Simulation summary

According to DFT-HSE06, Cd4As3P5 in P1 has an average volume per atom of 25.0 Å³ per atom.
According to PET-MAD-S 1.6 (machine-learned potential), Rh3Mg2In in P4/mmm has an average volume per atom of 15.3 Å³ per atom.
At the r2SCAN+D3(BJ) level, 1T-NbTe2 in P-3m1 shows an average volume per atom of 26.9 Å³ per atom. Experiment gives NbTe2 (C2/m) a volume of 26.20 Å³/atom (diffraction).
According to DFT-PBEsol, Hf3Au4 in I4/mmm has an average volume per atom of 18.5 Å³ per atom.
At the PBEsol+U level, LaCrCl5F in I4mm shows an average volume per atom of 29.3 Å³ per atom.
At the HSE12s level, TiW5AlCu in Pmm2 shows an average volume per atom of 15.0 Å³ per atom.
According to optPBE-vdW, Sr4Ca4SiGe3 in I4mm has an average volume per atom of 31.6 Å³ per atom.
According to DFT-r2SCAN, Ba2Cu4Zn5 in C2/m has an average volume per atom of 20.2 Å³ per atom.
At the PET-OMAD-S (machine-learned potential) level, Mg4RuRhIrAu in P2/m shows an average volume per atom of 15.1 Å³ per atom.
According to DFT-PBEsol, Ba2CuAu4Sb3 in P-4m2 has an average volume per atom of 24.4 Å³ per atom.
According to PET-MAD-S 1.6 (machine-learned potential), AuAgIn4 in P4/mmm has an average volume per atom of 24.0 Å³ per atom.
At the BEEF-vdW level, In2Au4BiSb in Pmm2 shows an average volume per atom of 25.5 Å³ per atom.